DFT results

| formula | space group | system | theory | remark | result | expt. |
|---|---|---|---|---|---|---|
| CdZn3S3Se | P3m1, #156 | - | GLLB-SC | - | hole mass (harmonic mean over directions) 0.417 m_e | - |
| dimanganese antimonide | P4/nmm, #129 | - | revTPSS | not the ground state | calculated band gap 0.00 eV | - |
| ordered AlP0.5As0.5 | P3m1, #156 | +2% equibiaxial strain in (0001) | PBE | without LO-TO splitting | highest zone-center phonon 397 cm-1 | - |
| GeSi2N4 | Pm, #6 | uniaxial [100] strain of -3% | PBEsol | - | volume 10.9 Å³/atom | - |
| ordered Si0.5Ge0.5O2 | Cmmm, #65 | - | PBEsol | - | longest distance from O to its first shell of neighbours 1.925 Å | - |
| Mg2PdAg intermetallic | P4/mmm, #123 | +3.6% equibiaxial strain in (110) | r2SCAN | - | lowest optical phonon at the zone centre (negative if imaginary) 79.42 cm⁻¹ | - |
| indium(I) oxide | Pn-3m, #224 | under 2 GPa pressure | LDA | - | volume 19.8 Å³/atom | - |
| TaNb2N3 (tantalum niobium nitride) | P-62m, #189 | - | PBE | - | volume 10.7 Å³/atom | - |
| CoNiO2 (cobalt nickel oxide) | P2/m, #10 | +2.4% equibiaxial strain in (001) | LDA | - | calculated band gap 0.00 eV | - |
| VI2 | P-3m1 | - | LDA | - | bulk modulus 24 GPa | bulk modulus = 27.4 GPa |
| Sr2CuWS6 (strontium copper tungsten sulfide) | Fm-3m, #225 | - | PET-OMAD-S (machine-learned potential) | - | shear modulus (Hill average) 10.30 GPa; Young's modulus (Hill average) 29.60 GPa; elastic constant C11 85.87 GPa; elastic constant C12 74.41 GPa; elastic constant C44 15.25 GPa | - |
| stannite Cu2CdSiTe4 | I-42m | - | r2SCAN | - | calculated smallest direct gap 0.741 eV | - |
| BiSb3Te6 | R3m | - | HSE06 | - | calculated band gap 0.20 eV | BiSb3Te6 (alloy, R-3m): band gap = 0.17 eV (FTIR absorption edge) |
| MoSiC2 | P3m1, #156 | under uniaxial strain of +3% in the [0001] direction, other dimensions fixed | SCAN | - | density of states within about 0.2 eV of the Fermi level 0.277 states/eV per atom; mean Fermi velocity 3.824 10⁵ m/s | - |
| vanadium(V) oxide | P-1, #2 | - | r2SCAN+D3(BJ)-ATM | - | formation energy -2.43 eV/atom | V2O5 (Pmmn): formation enthalpy = -373 kcal/mol (298 K) |
| alpha-gallium orthophosphate | P3121, #152 | under 4 GPa pressure | SevenNet-l3i5 (machine-learned potential) | - | volume 12.4 Å³/atom | GaPO4 (P3121) at ambient pressure: volume = 12.60 Å³/atom (173 K, diffraction) |
| YAlO3 | Pnma | - | SCAN | doubtful: it includes the strain energy of another functional's geometry | formation energy -3.75 eV/atom | formation enthalpy = -1813.4 kJ/mol, or -3.7589 eV/atom (perovskite, 298 K) |
| Sc2GaAlO6 (scandium gallium aluminum oxide) | P-6m2, #187 | - | PBEsol | doubtful: it includes the strain energy of another functional's geometry | formation energy -3.06 eV/atom | - |
| Ti3B2Si | P63/mmc, #194 | - | PBE | - | formation energy -0.44 eV/atom | - |
| iron dioxide | Fd-3m, #227 | - | r2SCAN | - | calculated band gap 0.00 eV | - |
| LiBO2 | P21/c | - | HSE06@PBE | - | calculated band gap 7.45 eV | optical gap = 7.56 eV (vacuum-UV transmission cutoff) |
| CsTlNb2O7 | P4/mmm | at 2 GPa | PBEsol | - | change in volume -2.587 % | - |
| Li2PdH4 (lithium palladium hydride) | I4/mmm, #139 | - | PBE | - | electron effective mass 0.35 m_e | - |
| HfWTi2O8 | Imm2 | -0.8% uniaxial strain along [010] | PBEsol | doubtful: the average over energy may be far from the value at the Fermi level itself, and can even change the other way | density of states within about 0.4 eV of the Fermi level 0.476 states/eV per atom; spin polarisation near the Fermi level 28.26 % | - |